DD-PBE0 gives monoclinic Zr2S3Se [Pm] a calculated band gap of 1.3 eV. WC predicts that trigonal AuAgBa2 [P3m1] has a calculated band gap of 0.0 eV. hybrid DFT (HSE06) predicts that Fe2Co3Si [P-3m1] has a calculated band gap of 0.0 eV. MVS predicts that rhombohedral In2ScYN4 [R-3m] (10 GPa) has a calculated band gap of 2.5 eV. r²SCAN+rVV10 predicts that rhombohedral RuV2Ti2 [R-3m] has a calculated band gap of 0.0 eV. hybrid DFT (HSE06) predicts that cubic Ni4CdSc [F-43m] (under uniaxial strain of -1% in the [001] direction) has a calculated band gap of 0.0 eV. Experimentally, Sc2S3 (Fddd) has an optical gap of 2.53 eV (at an unstated temperature, by diffuse reflectance, on a powder). hybrid DFT (HSE06) predicts that Sc2S3 [Immm] (on the lattice of Sc2Se3) has a calculated band gap of 2.4 eV. HISS predicts that La2AsS [P4/mmm] has a calculated band gap of 0.0 eV. hybrid DFT (HSE06) gives tetragonal TaYSb [P4/nmm] a calculated band gap of 0.0 eV. DFT (LDA) predicts that monoclinic Sr2SiGeO6 [P21] has a calculated band gap of 3.8 eV. hybrid DFT (HSE06) gives rhombohedral AlPdSrBa [R3m] a calculated band gap of 0.0 eV. DD-r²SCANH predicts that rhombohedral NiPtTi2Ge2 [R3m] (under uniaxial strain of +1% in the [0001] direction) has a calculated band gap of 1.1 eV. PBEsol+D3(BJ) gives HgCd3Se2Te2 [Amm2] (on the lattice of PbCd3Se2Te2) a calculated band gap of 0.2 eV. hybrid DFT (HSE06) gives Zr2NbN3 [P-3m1] a calculated band gap of 0.0 eV. r²SCAN+SOC predicts that trigonal SnYRbBr6 [P312] (in the RbScSnBr6 lattice) has a calculated band gap of 3.6 eV. rVV10 predicts that trigonal RhMo2S2Se4 [P3m1] has a calculated band gap of 0.0 eV. hybrid DFT (HSE06) predicts that monoclinic calcium metaniobate (CaNb2O6) [C2/m] (+0.5% isotropic strain within the (001) plane) has a calculated band gap of 5.3 eV. SOGGA11-X predicts that trigonal Ga6N2PAs3 [P3m1] has a calculated band gap of 1.0 eV. r²SCAN+D3(BJ)-ATM gives tetragonal SnCeO4 [P4/mmm] (-4.5% isotropic strain within the (001) plane) a calculated band gap of 1.5 eV. Experiment gives Ba2IrO4 (I4/mmm) a band gap of 0.11 eV (film, 295 K, optical absorption edge). hybrid DFT (HSE06) predicts that Ba2IrO4 [I4/mmm] (-1.5% uniaxial strain along [110], other dimensions held) has a calculated band gap of 0.0 eV. hybrid DFT (HSE06) predicts that triclinic Pb4RuP4 [P1] (remark: doubtful) has a calculated band gap of 0.5 eV. DFT (r2SCAN) gives tetragonal Cu2TiCa [P4/mmm] a calculated band gap of 0.0 eV. GW (G0W0@HSE06) gives hexagonal LiKS [P-6m2] a calculated band gap of 4.7 eV. hybrid DFT (HSE06) predicts that trigonal ZrBaSb2O8 [P-3m1] has a calculated band gap of 4.4 eV.